First-principles data

According to LDA, Zr3S (P6322) has a ΔE_f of -0.9 eV/atom.

At the HSE06 level, Sr3Cu2Zn2As4 (P-3m1) (remark: doubtful: it includes the strain energy of another functional's geometry) shows a ΔE_f of -0.9 eV/atom.

According to WC, Li2MgSnTe4 (I-4) has a ΔE_f of -0.6 eV/atom.

According to OFR2, TiNi4Au (F-43m) has a ΔE_f of -0.3 eV/atom.

At the LAK level, Ge9Sn (I-4) (remark: doubtful: it includes the strain energy of another functional's geometry) shows a ΔE_f of 0.0 eV/atom.

At the r²SCAN level, Mo6Al2C (I4/mmm) (remark: doubtful: it includes the strain energy of another functional's geometry) shows a ΔE_f of 0.0 eV/atom.

According to PBEsol, CaTlO6I (P312) has a ΔE_f of -1.2 eV/atom.

According to r²SCAN, Cs2GeCl2At2 (I4/mmm) has a ΔE_f of -1.5 eV/atom.

According to HSE06, Ti5Fe4Ni (P4/mmm) has a ΔE_f of 0.0 eV/atom.

According to SCAN, TiVMoN3 (P3m1) has a ΔE_f of -1.1 eV/atom.

According to HSE06, Ba2Ca2AsBiS (I4mm) has a ΔE_f of -1.5 eV/atom.

According to PBEsol, Hf2InC MAX phase (P63/mmc) has a ΔE_f of -0.8 eV/atom.

According to LAK, Mo2NiCuAl6 (Amm2) (remark: doubtful: it includes the strain energy of another functional's geometry) has a ΔE_f of -0.2 eV/atom.

At the LDA level, Ti2FeRuCo2Al2 (P-4m2) (remark: doubtful: it includes the strain energy of another functional's geometry) shows a ΔE_f of -0.7 eV/atom.

At the vdW-DF2 level, Y5AgSe8 (I-4) (remark: doubtful: it includes the strain energy of another functional's geometry) shows a ΔE_f of -1.7 eV/atom.

According to PET-MAD-S 1.6 (machine-learned potential), La4SbTe3 (Cmmm) has a ΔE_f of -1.8 eV/atom.

According to HSE06+D3(BJ), Ca6SO2F6 (P-31m) has a ΔE_f of -3.6 eV/atom.

According to AM05, WNb (R-3m) (remark: doubtful: it includes the strain energy of another functional's geometry) has a ΔE_f of 0.4 eV/atom.

According to RPA@r2SCAN, HfNbRuNi (P4mm) (remark: doubtful: it includes the strain energy of another functional's geometry) has a ΔE_f of -0.3 eV/atom.

According to HSE06+D3(BJ), naphthalene (C10H8) (remark: doubtful: it includes the strain energy of another functional's geometry) has a ΔE_f of 0.0 eV/atom. Experimentally, it has a formation enthalpy of 78.53 kJ/mol (298.15 K, combustion calorimetry).

At the PET-OMat-S (machine-learned potential) level, Zr3Mn2Cu (Cmmm) shows a ΔE_f of -0.1 eV/atom.

At the PET-OMat-S (machine-learned potential) level, Li8Ga (I4/mmm) (remark: doubtful: it relaxed to a cell whose proportions differ from the given one's by over 8%) shows a ΔE_f of -0.1 eV/atom.

At the SCAN+rVV10 level, LuScRh2Te2 (P-4m2) shows a ΔE_f of -1.2 eV/atom.

According to HSE06, Ba3As2S8 (P-3m1) (remark: doubtful: it includes the strain energy of another functional's geometry) has a ΔE_f of -1.2 eV/atom.

According to r²SCAN, Pb2ZrO2Se2 (I4/mmm) has a ΔE_f of -1.8 eV/atom.

At the WC level, ScTiNi (P-62m) (remark: doubtful: it includes the strain energy of another functional's geometry) shows a ΔE_f of -0.3 eV/atom.

At the HSE06 level, HfPdAuAl (F-43m) shows a ΔE_f of -0.7 eV/atom.

According to PBEsol, CrCu2 (I4/mmm) (remark: not the ground state; doubtful) has a ΔE_f of 0.2 eV/atom.

According to PBEsol, Ga3B2Sb5 (I-4m2) has a ΔE_f of 0.2 eV/atom.

According to rev-vdW-DF2, LaZnGa (Imma) (remark: doubtful: it includes the strain energy of another functional's geometry) has a ΔE_f of -0.5 eV/atom.

According to rev-vdW-DF2, CrPt4Zn (P4/mmm) (remark: not the ground state; doubtful: it includes the strain energy of another functional's geometry) has a ΔE_f of -0.3 eV/atom.

According to SCAN, ZrHfSi (I4/mmm) has a ΔE_f of -0.7 eV/atom.